First-principles data

δ-hafnium nitride, compare: structure / PBEsol / volume in PBEsol 11.40 Å³ per atom / formation energy in PBEsol -1.875 eV per atom [experimental value: volume 11.53 Å³/atom (diffraction), formation enthalpy -373.6 kJ/mol (298 K, Kubaschewski thermochemical tables)]
half-Heusler ZrPtSn / PBEsol / magnetic moment 0.00 μB/atom
niobium molybdenum oxide Nb2MoO8 (space group P21/c) / r2SCAN+rVV10 / density 5.16 g/cm³ / energy above competing phases 45 meV/atom / cohesive energy 6.43 eV/atom
wolframite-type scandium tantalate, (010)-oriented surface / r2SCAN / ionization potential 7.29 eV
Sc3MnC4 (space group Immm) / r2SCAN / density 4.33 g/cm³ / cohesive energy 6.28 eV/atom / states at Fermi level 0.245 per eV per atom
Pd2HfS6 (space group P-3m1) / HSE06 / theoretical least direct gap 1.55 eV
AlBO3 (aluminum orthoborate) (space group Cmcm), temperature: 300 / HSE06 / lattice thermal conductivity in its best direction at 300 K by the Boltzmann equation in HSE06 46.97 W/(m K) / mean lattice thermal conductivity with one isotope of each element at 300 K by the Boltzmann equation in HSE06 33.64 W/(m K) / share of the heat-carrying phonons' scattering that is by four-phonon collisions at 300 K by the Boltzmann equation in HSE06 4.9 % / free path beyond which half of the heat is carried at 300 K by the Boltzmann equation in HSE06 37.9 nm / lattice thermal conductivity along a at 300 K by the Boltzmann equation in HSE06 46.97 W/(m K) / lattice thermal conductivity along b at 300 K by the Boltzmann equation in HSE06 27.46 W/(m K)
Li5Ag2CuMg4Ge4Te16 (space group P2) / Meep, on r2SCAN with the gap of HSE06 / wire-grid extinction ratio at 248 nm 54.7 dB / wire-grid transmittance at 248 nm 41 %
sodium calcium phosphide Na4CaP14 (space group R-3) / HSE06 / volume 26.9 Å³/atom
GaSbO4 (space group P-421m), (210) surface / r2SCAN+rVV10 / surface energy 1.78 J/m2
ordered Ga0.25Al0.75N (space group Pmn21), (100)-oriented surface / r2SCAN / surface energy 2.38 J/m2
iridium aluminum silicide IrAlSi (space group Aea2) / r2SCAN / magnetic moment 0.00 μB/atom
intermetallic La5Rh3 (space group P4/ncc) / r2SCAN / bulk modulus 54 GPa
Bi2Ti2O7 (bismuth pyrotitanate) (space group I-42d) / r2SCAN / magnetic moment 0.00 μB/atom
NH4Cl (space group P4/nmm) / r2SCAN, with a whole hole / cross-section at the first peak of the N K edge with a whole hole 7.456 Mb / first peak of the N K edge with a whole hole 405.8 eV / first inflection of the N K edge with a whole hole 405.3 eV / tallest peak of the N K edge with a whole hole 405.8 eV
RuC2O2F2 (space group Cmce) / optB86b-vdW / density 2.88 g/cm³ / energy above competing phases 259 meV/atom
Li2Ge2(AsO6)(AsO4) (space group R3) / r2SCAN / bulk modulus 87 GPa
TaO(PO4) (space group P4/n) / r2SCAN+rVV10 / formation energy -2.83 eV/atom
lanthanum iron cobalt antimonide LaFe3CoSb12 (space group R-3) / r2SCAN / volume 22.3 Å³/atom
intermetallic VNiPt2 (space group Pmmn) / r2SCAN / spin polarisation of the current, negative for the minority spin 0.00 % / lowest plasma frequency of any direction 2.66 eV / highest plasma frequency of any direction 4.24 eV / resistivity times mean free path 13.8 10⁻¹⁶ Ω m² / resistivity times mean free path, along the best axis 9.8 10⁻¹⁶ Ω m² / resistivity times mean free path, along the worst axis 24.1 10⁻¹⁶ Ω m²
stannite Cu2HgSiTe4, temperature: 600, bands: hse06, carriers: electrons, doping: 19 / phonons at Γ and the response to a field (r2SCAN) / static permittivity, as AMSET was given it 17.4 / polar phonon's effective energy 12 meV
titanium vanadium nitride Ti4VN5 (space group I4/m) / r2SCAN / density 5.51 g/cm³ / energy above competing phases 8 meV/atom / cohesive energy 6.55 eV/atom / states at Fermi level 0.27 per eV per atom
NbSe2 (niobium diselenide) (space group P63/mmc) / vdW-DF-cx / magnetic moment 0.00 μB/atom
cesium tin antimonide CsSnSb (space group P63mc) / r2SCAN+rVV10 / shear modulus 14 GPa / Young's modulus 36 GPa